Calculated properties

At the r2SCAN level, MoVTi [No. 156] (remark: the magnetic order is undecided) shows a maximum atomic magnetic moment μ<sub>max</sub> of 0.66 Bohr magnetons, a saturation magnetisation μ_0M_s of 0.11 T, an abs(P(E<sub>F</sub>)) of 10 % and an E(lowest non-FM order) − E(FM) of 0.0 meV per magnetic atom.

According to r2SCAN, Rh<sub>11</sub>Gd<sub>5</sub> [No. 156] (remark: the magnetic order is undecided) has a maximum atomic magnetic moment μ<sub>max</sub> of 7.11 Bohr magnetons, a saturation magnetisation μ_0M_s of 1.44 T, an abs(P(E<sub>F</sub>)) of 15 % and an E(lowest non-FM order) − E(FM) of 3 meV per magnetic atom.

At the r2SCAN level, Cr<sub>6</sub>FeMn<sub>5</sub>N<sub>12</sub> [No. 123] shows a maximum atomic magnetic moment μ<sub>max</sub> of 3.37 Bohr magnetons, a saturation magnetisation μ_0M_s of 0.00 T, an abs(P(E<sub>F</sub>)) of 0.00 % and an E(lowest non-FM order) − E(FM) of -131 meV per magnetic atom.

At the r2SCAN level, Al<sub>4</sub>PdF<sub>15</sub> [No. 2] (remark: the magnetic order is undecided) shows a maximum atomic magnetic moment μ<sub>max</sub> of 0.64 Bohr magnetons, a saturation magnetisation μ_0M_s of 0.05 T and an E(lowest non-FM order) − E(FM) of 0.0 meV per magnetic atom.

At the r2SCAN level, CrNbC [No. 129] shows a maximum atomic magnetic moment μ<sub>max</sub> of 1.96 Bohr magnetons, a saturation magnetisation μ_0M_s of 0.00 T, an abs(P(E<sub>F</sub>)) of 0.00 % and an E(lowest non-FM order) − E(FM) of -196 meV per magnetic atom.

At the r2SCAN+U level, CoZn<sub>3</sub>O<sub>4</sub> [No. 31] shows a maximum atomic magnetic moment μ<sub>max</sub> of 2.50 Bohr magnetons, a saturation magnetisation μ_0M_s of 0.00 T and an E(lowest non-FM order) − E(FM) of -1 meV per magnetic atom.

At the r2SCAN level, FeCoB8 [Fdd2] shows a maximum atomic magnetic moment μ<sub>max</sub> of 0.75 Bohr magnetons, a saturation magnetisation μ_0M_s of 0.25 T, an abs(P(E<sub>F</sub>)) of 41 % and an E(lowest non-FM order) − E(FM) of 19.3 meV per magnetic atom.

At the r2SCAN level, Nb<sub>10</sub>Ti<sub>2</sub>Ba<sub>4</sub>O<sub>17</sub>F<sub>2</sub> [No. 139] shows a maximum atomic magnetic moment μ<sub>max</sub> of 0.35 Bohr magnetons, a saturation magnetisation μ_0M_s of 0.00 T, an abs(P(E<sub>F</sub>)) of 0.00 % and an E(lowest non-FM order) − E(FM) of -17.9 meV per magnetic atom.

According to r2SCAN, Co<sub>2</sub>AgO<sub>4</sub> [No. 10] (remark: the magnetic order is undecided) has a maximum atomic magnetic moment μ<sub>max</sub> of 0.46 Bohr magnetons, a saturation magnetisation μ_0M_s of 0.14 T, an abs(P(E<sub>F</sub>)) of 83 % and an E(lowest non-FM order) − E(FM) of 0.0 meV per magnetic atom.

According to r2SCAN+rVV10, Hg<sub>7</sub>TcGeAs<sub>6</sub>P<sub>6</sub> [No. 146] (remark: the magnetic order is undecided) has a maximum atomic magnetic moment μ<sub>max</sub> of 2.04 Bohr magnetons, a saturation magnetisation μ_0M_s of 0.07 T, an abs(P(E<sub>F</sub>)) of 70 % and an E(lowest non-FM order) − E(FM) of 6 meV per magnetic atom.

According to r2SCAN+U, V<sub>5</sub>O<sub>12</sub> [No. 2] has a maximum atomic magnetic moment μ<sub>max</sub> of 0.70 Bohr magnetons, a saturation magnetisation μ_0M_s of 0.00 T and an E(lowest non-FM order) − E(FM) of -2 meV per magnetic atom.

At the r2SCAN level, RhNi<sub>2</sub>Fe [No. 123] shows a maximum atomic magnetic moment μ<sub>max</sub> of 3.27 Bohr magnetons, a saturation magnetisation μ_0M_s of 1.35 T, an abs(P(E<sub>F</sub>)) of 30 % and an E(lowest non-FM order) − E(FM) of 111 meV per magnetic atom.

According to r2SCAN+rVV10, Y<sub>2</sub>C electride [No. 166] has a maximum atomic magnetic moment μ<sub>max</sub> of 0.02 Bohr magnetons, a saturation magnetisation μ_0M_s of 0.05 T and an abs(P(E<sub>F</sub>)) of 6 %.

At the PBEsol level, 3R-NiAgO<sub>2</sub> [No. 166] shows a maximum atomic magnetic moment μ<sub>max</sub> of 0.59 Bohr magnetons, a saturation magnetisation μ_0M_s of 0.00 T, an abs(P(E<sub>F</sub>)) of 0.00 % and an E(lowest non-FM order) − E(FM) of -11 meV per magnetic atom. Measurements on NiAgO2 (2H hexagonal, charge-ordered sqrt3 x sqrt3 cell, P6322) find an ordered moment of 1.522 μB (for Ni, 4 K, neutron powder diffraction).

According to r2SCAN+U, CaMn<sub>2</sub>P<sub>4</sub>O<sub>14</sub> [No. 1] has a maximum atomic magnetic moment μ<sub>max</sub> of 3.35 Bohr magnetons, a saturation magnetisation μ_0M_s of 0.00 T and an E(lowest non-FM order) − E(FM) of -1 meV per magnetic atom.

At the r2SCAN level, Fe<sub>3</sub>Se<sub>4</sub> [No. 227] shows a maximum atomic magnetic moment μ<sub>max</sub> of 3.42 Bohr magnetons, a saturation magnetisation μ_0M_s of 0.32 T, an abs(P(E<sub>F</sub>)) of 87 % and an E(lowest non-FM order) − E(FM) of -341 meV per magnetic atom. Experimentally, Fe3Se4 (monoclinic Cr3S4 type, C2/m) has an ordered moment of 2.27 μB (powder, for Fe, 4.2 K, neutron diffraction). Experimentally, Fe3Se4 (monoclinic, NiAs type with ordered vacancies, C2/m) has a saturation magnetisation of 0.101 T (single crystal, 90 K, torque).

According to r2SCAN, Al<sub>32</sub>Co<sub>15</sub>Zr<sub>12</sub> [No. 160] has a maximum atomic magnetic moment μ<sub>max</sub> of 1.74 Bohr magnetons, a saturation magnetisation μ_0M_s of 0.18 T and an abs(P(E<sub>F</sub>)) of 34 %.

According to r2SCAN+rVV10, Ta<sub>6</sub>Sr<sub>4</sub>Cs<sub>7</sub>O<sub>20</sub> [No. 139] (remark: the magnetic order is undecided) has a maximum atomic magnetic moment μ<sub>max</sub> of 0.04 Bohr magnetons, a saturation magnetisation μ_0M_s of 0.01 T and an abs(P(E<sub>F</sub>)) of 14 %.

According to r2SCAN, Co2CrN3 [Imm2] has a maximum atomic magnetic moment μ<sub>max</sub> of 1.47 Bohr magnetons, a saturation magnetisation μ_0M_s of 0.00 T, an abs(P(E<sub>F</sub>)) of 0.00 % and an E(lowest non-FM order) − E(FM) of -81 meV per magnetic atom.

At the r2SCAN+U level, Ba4CuTi3O12 [C2/m] (remark: the magnetic order is undecided) shows a maximum atomic magnetic moment μ<sub>max</sub> of 0.42 Bohr magnetons, a saturation magnetisation μ_0M_s of 0.04 T and an E(lowest non-FM order) − E(FM) of 0.0 meV per magnetic atom.

According to r2SCAN, Sn<sub>6</sub>Mn<sub>6</sub>Sc [No. 191] (remark: the magnetic order is undecided) has a maximum atomic magnetic moment μ<sub>max</sub> of 3.57 Bohr magnetons, a saturation magnetisation μ_0M_s of 0.00 T, an abs(P(E<sub>F</sub>)) of 0.00 % and an E(lowest non-FM order) − E(FM) of -3.6 meV per magnetic atom. Measurements on it find an ordered moment of 2.19 μB (for Mn, 2 K, neutron diffraction).

At the r2SCAN level, V<sub>2</sub>Ga<sub>3</sub>La<sub>3</sub>O<sub>12</sub> [No. 230] (remark: the magnetic order is undecided) shows a maximum atomic magnetic moment μ<sub>max</sub> of 1.54 Bohr magnetons, a saturation magnetisation μ_0M_s of 0.00 T and an E(lowest non-FM order) − E(FM) of -1 meV per magnetic atom.

At the r2SCAN level, Pt<sub>2</sub>Fe<sub>4</sub>Y [No. 136] shows a maximum atomic magnetic moment μ<sub>max</sub> of 3.07 Bohr magnetons, a saturation magnetisation μ_0M_s of 1.27 T, an abs(P(E<sub>F</sub>)) of 19 % and an E(lowest non-FM order) − E(FM) of 119 meV per magnetic atom.

At the HSE06 level, V<sub>3</sub>P<sub>2</sub>O<sub>8</sub> [No. 64] (remark: the magnetic order is undecided) shows a maximum atomic magnetic moment μ<sub>max</sub> of 2.19 Bohr magnetons, a saturation magnetisation μ_0M_s of 0.00 T and an E(lowest non-FM order) − E(FM) of -216 meV per magnetic atom.

According to r2SCAN+U, NiSnO<sub>6</sub>H<sub>6</sub> [No. 4] has a maximum atomic magnetic moment μ<sub>max</sub> of 1.73 Bohr magnetons, a saturation magnetisation μ_0M_s of 0.00 T and an E(lowest non-FM order) − E(FM) of -1 meV per magnetic atom.

At the r2SCAN+rVV10 level, monoclinic FeAsO<sub>4</sub> shows a maximum atomic magnetic moment μ<sub>max</sub> of 3.79 Bohr magnetons, a saturation magnetisation μ_0M_s of 0.00 T and an E(lowest non-FM order) − E(FM) of -49 meV per magnetic atom. As measured, it has an ordered moment of 4.01 μB (for Fe, 4.2 K, time-of-flight neutron powder diffraction).

According to r2SCAN, Ga<sub>3</sub>W [No. 71] has a maximum atomic magnetic moment μ<sub>max</sub> of 0.44 Bohr magnetons, a saturation magnetisation μ_0M_s of 0.00 T, an abs(P(E<sub>F</sub>)) of 0.00 % and an E(lowest non-FM order) − E(FM) of -15.8 meV per magnetic atom.

At the r2SCAN+U+rVV10 level, Fe<sub>2</sub>O<sub>13</sub>N<sub>4</sub> [No. 5] shows a maximum atomic magnetic moment μ<sub>max</sub> of 3.68 Bohr magnetons, a saturation magnetisation μ_0M_s of 0.00 T and an E(lowest non-FM order) − E(FM) of -21 meV per magnetic atom.

At the HSE06+D3 level, Ba<sub>3</sub>CuP<sub>8</sub>F<sub>48</sub> [No. 38] (remark: the magnetic order is undecided) shows a maximum atomic magnetic moment μ<sub>max</sub> of 0.81 Bohr magnetons and a saturation magnetisation μ_0M_s of 0.01 T.

According to r2SCAN, NbRuNa<sub>2</sub>O<sub>6</sub> [No. 24] has a maximum atomic magnetic moment μ<sub>max</sub> of 1.49 Bohr magnetons, a saturation magnetisation μ_0M_s of 0.00 T and an E(lowest non-FM order) − E(FM) of -34.3 meV per magnetic atom.

According to r2SCAN+U, Cr2WO6 [Pbcn] has a maximum atomic magnetic moment μ<sub>max</sub> of 2.43 Bohr magnetons, a saturation magnetisation μ_0M_s of 0.00 T and an E(lowest non-FM order) − E(FM) of -3 meV per magnetic atom. Experiment gives Cr2WO6 (P42/mnm) an ordered moment of 2.14 μB (for Cr, 4.2 K).

At the SCAN level, HfNbO4 [P21] (remark: the magnetic order is undecided) shows a maximum atomic magnetic moment μ<sub>max</sub> of 0.47 Bohr magnetons, a saturation magnetisation μ_0M_s of 0.17 T, an abs(P(E<sub>F</sub>)) of 100 % and an E(lowest non-FM order) − E(FM) of 0.0 meV per magnetic atom.